MgAg2SiSe4 (I-42m) (uniaxial strain ∥ [001]: -1.5%) was studied in r²SCAN+SOC, where its volume equals 25.1 Å³/atom.
BaPbHf2O6 (Imm2) was studied in HSE06, where its volume equals 14.5 Å³/atom.
Within r2SCAN, MgLaCu2Zn2 (P-3m1) is found to have a volume of 18.7 Å³/atom.
Within r2SCAN, NaRbS (P4_2/mmc) is found to have a volume of 32.6 Å³/atom. In experiments on NaRbS (P4/nmm), the volume is 27.78 Å³/atom (diffraction).
Within r2SCAN, Ir3NiSi2 (P-4m2) is found to have a volume of 14.2 Å³/atom.
B1 AlN was studied in LDA, where its volume equals 8.0 Å³/atom. Experimentally, AlN (P63mc) has a volume of 10.43 Å³/atom (diffraction).
TaV4W (F-43m) was studied in optB88-vdW, where its volume equals 14.6 Å³/atom.
Within r²SCAN+D3(BJ), ZrTiTe4 (P2/m) (under 1.5 GPa pressure) is found to have a volume of 27.6 Å³/atom.
GeSn (Pmna) was studied in LDA, where its volume equals 27.1 Å³/atom.
Within PBEsol, Nb6CN5 (P-3m1) is found to have a volume of 10.6 Å³/atom.
RbLi2F3 (I4/mmm) was studied in PET-MAD-S 1.6 (machine-learned potential), where its volume equals 12.1 Å³/atom.
RaAlInBr6 (R3) was studied in r²SCAN+D3(BJ), where its volume equals 38.7 Å³/atom.